Computed values

When monoclinic Mg2BeTe2Se (No. 8) is calculated with r²SCAN (remark: without LO-TO splitting), the highest Γ-point phonon frequency is 478 cm^-1. When La3Ni2O7 (I4/mmm) is calculated with optB88-vdW, the N(E) within ~0.4 eV of EF is 0.237 states/eV per atom, the DOS spin polarization near EF is -16.05 % and the largest local spin magnetic moment μ_spin is 0.269 μB. In experiments on La3Ni2O7 (Cmcm), the ordered moment is 0.66 μB (powder, for Ni, 4 K, muon spin rotation). We ran BEEF-vdW on orthorhombic Ni2Mg (No. 62) and found that its calculated E_gap is 0.00 eV. When monoclinic ZnCa2Sb2 (No. 12) (under biaxial strain of +1% in the (010) plane) is calculated with r²SCAN (remark: doubtful: the gap is so narrow that the bands may be crossed or inverted), the calculated E_gap is 0.13 eV. When tetragonal Al3HgIr4 (No. 123) is calculated with MACE-MPA-0 (machine-learned potential) (remark: doubtful: it relaxed to a cell whose proportions differ from the given one's by over 8%), the polycrystalline shear modulus in the Voigt-Reuss-Hill approximation is 83.68 GPa, the isotropic Young's modulus in the Voigt–Reuss–Hill (VRH) scheme is 225.5 GPa, the elastic constant C11 is 349.6 GPa, the elastic constant C12 is 173.5 GPa, the elastic constant C13 is 219.2 GPa and the elastic constant C33 is 293.9 GPa. When hexagonal Al2FeTa6 (No. 189) is calculated with SOGGA, the average volume per atom is 16.3 Å³/atom. We ran RPA@PBEsol on FeSi-type CrGe (remark: doubtful: it includes the strain energy of another functional's geometry) and found that its E_form is -0.05 eV/atom. When cubic RuW2Ta (No. 225) (in the TaW2Ag lattice) is calculated with r²SCAN, the mean distance to the closest neighbouring atom is 2.789 Å and the mean Ru-site bond distance (CN = 8) is 2.789 Å. When monoclinic C10H8N2S2 (No. 14) (P = 0.5 GPa) is calculated with rVV10, the average volume per atom is 10.2 Å³/atom. When C10H8N2S2 (P21/c) at ambient pressure is measured, the volume is 10.94 Å³/atom (153 K, diffraction). When Pb5S2Se2Te (C2/m) (-0.75% uniaxial strain along [010]) is calculated with PET-OMAD-S (machine-learned potential), the strain-induced change in total energy is 0.625 meV atom⁻¹ and the σ (uniaxial, tension positive) is -0.956 GPa. When trigonal Ge3SSe3Te2 (No. 156) (under biaxial strain of -1.2% in the (0001) plane) is calculated with r²SCAN+D3(BJ), the unit cell dimension a is 3.567 Å, the lattice constant c is 19.22 Å, the density is 5.816 g cm⁻³, the mean distance to the closest neighbouring atom is 2.588 Å, the shortest Ge–X distance (X in the first shell) is 2.467 Å and the d_max from Ge to its first coordination shell is 2.544 Å. We ran GGA-PBEsol on tetragonal SnCaS2 (No. 129) (P21/m symmetry prior to optimization) and found that its E_form is -1.31 eV/atom. When C10H12P2O4 (P-1) is calculated with r²SCAN+D3(BJ), the calculated direct gap Eg,dir is 3.937 eV. We ran SevenNet-0 (machine-learned potential) on orthorhombic PtNiCo2W2Ti2 (No. 65) (under biaxial strain of -1% in the (001) plane) and found that its average volume per atom is 13.6 Å³/atom. When tetragonal Cd4Sb2Se (No. 139) is calculated with GGA-PBEsol, the average volume per atom is 28.4 Å³/atom. We ran rev-vdW-DF2 on orthorhombic AlGaS3 (No. 36) and found that its E_form is -1.01 eV/atom.